Computed values

Crystal, Space group, Case, Method, Remark, Result, expt.
trigonal HfSnPtS6, "P3m1, #156", -, LDA, -, directionally averaged hole effective mass (harmonic mean) 1.293 m_0, -
La2GaTe, R-3m, -, PBEsol+SOC, -, computed E_gap 0.00 eV, -
orthorhombic Mg2Hg2ZnSe5, "Imm2, #44", -, PBEsol, doubtful, one-third of the trace of the high-frequency dielectric tensor 8.523; long-wavelength refractive index n_∞ averaged over polarisation directions 2.919, -
hexagonal Y3PdIn5, "P-62m, #189", -, LDA, -, computed E_gap 0.00 eV, -
orthorhombic Cu2SnSeTe2, "Cmc2_1, #36", -, BEEF-vdW, doubtful: it includes the strain energy of another functional's geometry, heat of formation -0.15 eV/atom, -
cubic Zr2Pt6B, "Fm-3m, #225", -, PBEsol, -, heat of formation -0.76 eV/atom, -
cubic NaCaSb, "F-43m, #216", -, r²SCAN50, -, lowest photon energy hν with α ≥ 10 μm⁻¹ 4.648 eV; R at 589 nm 14.54 %; RI at 589 nm 2.233; extinction coefficient at 589 nm 0.000; RI at 193 nm 2.671; extinction coefficient at 193 nm 3.537, -
orthorhombic YGa, "Cmcm, #63", -, HSE12s, -, volume 24.2 Å³/atom, volume = 23.79 Å³/atom (diffraction)
triclinic Cd2GeSiAs4, "P1, #1", constrained to the Hg2GeSiAs4 lattice, r2SCAN, -, average nearest-neighbor distance 2.428 Å; ⟨d⟩ from the Cd site to its 4 NNs 2.618 Å, -
orthorhombic C2H2N2S, "Pnma, #62", at 2 GPa, HSE06+D3(BJ), -, volume 12.3 Å³/atom, -
In4AlAs4Sb, Imm2, -, SevenNet-l3i5 (machine-learned potential), -, incompressibility 49 GPa, -
trigonal Ga2Al4As5P, "P3m1, #156", -, WC, -, volume 22.5 Å³/atom, -
monoclinic FeMnPtPd2Ni3, "Pm, #6", -, PBEsol, -, shortest Fe nearest-neighbour distance 2.561 Å; longest Fe–X distance (X = first-shell neighbor) 2.725 Å, -
tetragonal TaTiW2, "P4/mmm, #123", -, TPSS, doubtful: it includes the strain energy of another functional's geometry, energy relative to the ordered Fm-3m structure 12.38 meV/atom, -
monoclinic Ni2V2O7, "C2/c, #15", -, PBEsol, not the ground state, maximum spin magnetic moment on a single atom 1.477 μB, -
InGaSSe, R3m, -0.8% biaxial strain in the (0001) plane, r²SCAN+D3(BJ), -, volume 25.1 Å³/atom, -